Calculated properties

Crystal	Symmetry	System	experiment	Theory	Result
GdLuAl6	Fm-3m	-	-	r2SCAN	site magnetic moment (max.) 7.14 Bohr magnetons; magnetization 0.00 T; absolute DOS spin polarization at EF 0.0 %; magnetic energy difference ΔE = E_other − EFM (lowest-energy other order) -48 meV per magnetic atom
monoclinic Rb3CrI5Cl	No. 6	-	-	r2SCAN+rVV10	atomic volume 40 Å³ per atom
Tb2MgCoO6	P21/c	-	-	r2SCAN+U	formation energy per atom -2.9 eV per atom
cubic LuPtAuIn	No. 216	-	-	PBE	theoretical band gap 0.0 eV
tetragonal Li2NpTe2	No. 139	-	-	PBE	formation energy per atom -0.7 eV per atom
cubic RbCaAs	No. 216	-	-	HSE06	theoretical band gap 2.4 eV
monoclinic BiCdO2Cl	No. 11	-	-	HSE06	theoretical band gap 4.2 eV
tetragonal Mn6FeAlSi2	No. 87	-	-	r2SCAN, by a search for non-collinear orders	total magnetization from a noncollinear calculation 4.17 μB per formula unit
monoclinic barium metaphosphate	No. 7	-	-	r2SCAN	formation energy per atom -2.7 eV per atom
orthorhombic Cs2MnS2	No. 72	-	-	PBE	formation energy per atom -1.0 eV per atom
monoclinic Li3FePdO5	No. 11	-	-	r2SCAN+U	magnetization M 0.0 μ_B/atom
monoclinic BaIn2O4	No. 11	-	-	r2SCAN	magnetization M 0.0 μ_B/atom
RbVCl3	P63/mmc	-	-	PBE	ρ_calc 3.01 g/cm^3; decomposition energy (negative if stable) -48 meV atom⁻¹; E_coh per atom 3.68 eV per atom
orthorhombic In9Pb2Bi9	No. 25	-	-	r2SCAN	formation energy per atom 0.0 eV per atom
monoclinic LiV2O5	No. 11	-	LiV2O5 (Cmcm): volume 12.53 Å³/atom (diffraction)	r2SCAN+U	atomic volume 13 Å³ per atom
cubic Ba2MnTiO6	No. 225	-	-	r2SCAN	formation energy per atom -3.0 eV per atom
monoclinic La3SbTe3	No. 5	-	-	r2SCAN+rVV10	magnetization M 0.0 μ_B/atom
Heusler Ni2MnSb	No. 225	-	-	PBEsol	formation energy per atom -0.1 eV per atom
hexagonal LaZn3N3	No. 194	-	-	HSE06	atomic volume 13 Å³ per atom
orthorhombic WOsPt	No. 62	-	-	r2SCAN	atomic volume 15 Å³ per atom
hexagonal ThRhAs	No. 186	-	-	r2SCAN	atomic volume 21 Å³ per atom
tetragonal MgZn2BeTe4	No. 82	start: r²SCAN	-	G0W0@r2SCAN	minimum direct G0W0 band gap (r2SCAN starting point) 3.31 eV; energy of the minimum direct gap above Eg in r²SCAN-based G₀W₀ 0.00 eV
orthorhombic BePO3F	No. 17	-	-	HSE06	theoretical band gap 8.5 eV
hexagonal TaWNi3Ir3	No. 187	-	-	r2SCAN	magnetization M 0.1 μ_B/atom